Simulation summary

| Compound | Space group | Case | measured | Functional | Remark | Result |
|---|---|---|---|---|---|---|
| defect chalcopyrite zinc indium selenide | - | - | - | r2SCAN's bands fitted to HSE06's (with spin-orbit coupling) | - | band gap of the bands used, in HSE06 with spin-orbit coupling 1.82 eV |
| MoCa3O6 | P2_1/c | - | - | hybrid DFT (HSE06) | - | calculated band gap 3.89 eV |
| InBi3S6 | P2_1/m | - | - | r2SCAN+rVV10 | - | magnetic moment 0.00 μB per atom |
| Pt2ScSi | Pnma | - | - | DFT (r2SCAN) | - | magnetic moment 0.00 μB per atom |
| Ir2Mg3P2 | Immm | - | - | DFT (r2SCAN) | - | volume 16.9 Å³ per atom |
| CdMg3O4 | Pmn2_1 | - | - | phonons at Γ and the response to a field (r2SCAN) | - | static permittivity, as AMSET was given it 6.6; polar phonon's effective energy 73 meV |
| β-pentalithium aluminate | - | - | - | hybrid DFT (HSE06) | - | calculated least direct gap 6.81 eV |
| Nd3NSe3 | Pnma | - | - | hybrid DFT (HSE06) | 4f moments left out | magnetic moment 0.00 μB per atom |
| Mg5SeS4 | I4/mmm | - | - | r2SCAN's bands fitted to HSE06's (with spin-orbit coupling) | - | band gap of the bands used, in HSE06 with spin-orbit coupling 3.44 eV |
| InCu2BSe4 | I-4 | - | - | r2SCANh | - | volume 20.5 Å³ per atom |
| Tb5AsSe5 | C2/m | - | - | linear response in r2SCAN | - | electron-phonon coupling λ in r2SCAN, with any correction for spin-orbit coupling 0.27 |
| lithium zinc germanate | Pc | - | - | DFT (r2SCAN) | - | hydrostatic piezoelectric coefficient 0.5 pC/N; largest piezoelectric shear coefficient 11.9 pC/N; largest coupling of a shear thickness vibration 10.3 % |
| AlVFe2 | Fm-3m | temperature: 300 | thermal conductivity = 26 W/(m K) (polycrystal, 300 K, less the electrons' part, laser flash and 3-omega) | DFT-PBEsol | without scattering by electrons | lattice thermal conductivity in its best direction at 300 K by the Boltzmann equation in PBEsol 68.74 W/(m K); mean lattice thermal conductivity with one isotope of each element at 300 K by the Boltzmann equation in PBEsol 73.06 W/(m K); lattice thermal conductivity along a at 300 K by the Boltzmann equation in PBEsol 68.74 W/(m K); lattice thermal conductivity along b at 300 K by the Boltzmann equation in PBEsol 68.74 W/(m K); lattice thermal conductivity along c at 300 K by the Boltzmann equation in PBEsol 68.74 W/(m K) |
| La3Te2S | P-3m1 | - | - | DFT-PBEsol | - | magnetic moment 0.00 μB per atom |
| chalcopyrite SnMgAs2 | - | - | - | Boltzmann equation in r2SCAN+rVV10 | - | share of the lattice thermal conductivity that is tunnelling between modes at 300 K by the Boltzmann equation in r2SCAN 1.00 %; ratio of the best direction's lattice thermal conductivity to the worst's at 300 K by the Boltzmann equation in r2SCAN 1.05; lattice thermal conductivity in its worst direction at 300 K by the Boltzmann equation in r2SCAN 12.89 W/(m K); mean width of the phonons, as a share of their frequency, at 300 K by the Boltzmann equation in r2SCAN 0.80 %; mean lattice thermal conductivity at 300 K by the Boltzmann equation in r2SCAN 13.09 W/(m K); mean lattice thermal conductivity in r2SCAN with dispersion forces at 300 K in grains of 20 nm 2.393 W/(m K) |
| Hg5Te4Se | R3m | - | - | r2SCAN+rVV10 | - | formation energy -0.17 eV per atom |